Calculated properties

## MgSc2S4 [Fd-3m]
WC results
remark: without LO-TO splitting
top optical phonon: 363 cm-1

## NbSe₂, atomically thin sheet, -0.75% biaxial strain in its plane
MACE-MPA-0 (machine-learned potential) results
remark: without LO-TO splitting
top optical phonon: 289 cm-1

## MoRu [P4/mmm, tetragonal]
DFT-PBEsol results
remark: without LO-TO splitting
top optical phonon: 214 cm-1

## antifluorite Li₂Te, -4.5% uniaxial strain along [001]
DFT-PBEsol results
remark: without LO-TO splitting
top optical phonon: 339 cm-1

## SnGeO₄ [Cmmm, orthorhombic]
rev-vdW-DF2 results
remark: without LO-TO splitting
top optical phonon: 731 cm-1

## Sc2InGaO6 [P-3m1], -2% biaxial strain in the (0001) plane
DFT-PBEsol results
remark: without LO-TO splitting
top optical phonon: 724 cm-1

## La₄N₂O₃ [Pnnm, orthorhombic]
SevenNet-l3i5 (machine-learned potential) results
remark: without LO-TO splitting
top optical phonon: 537 cm-1

## ZnSe [F4̄3m, cubic], on the lattice of ZnS
DFT-PBEsol results
remark: without LO-TO splitting
top optical phonon: 267 cm-1
experiment: unstrained ZnSe (zincblende, F-43m): highest zone-centre phonon = 207 cm⁻¹ (Raman scattering)

## PtBi [P63/mmc], on the lattice of MnBi
DFT-PBEsol results
remark: without LO-TO splitting
top optical phonon: 156 cm-1

## CaZn₂P₂ [P3̄m1, trigonal], -3% uniaxial strain along [0001], other dimensions held
DFT-PBEsol results
remark: without LO-TO splitting
top optical phonon: 312 cm-1

## AuSbSeTe [P3m1, trigonal], on the lattice of AgSbSeTe
DFT-PBE results
remark: without LO-TO splitting
top optical phonon: 125 cm-1

## YI₃, atomically thin sheet, on the lattice of SbI3
PET-MAD-S 1.6 (machine-learned potential) results
remark: without LO-TO splitting
top optical phonon: 201 cm-1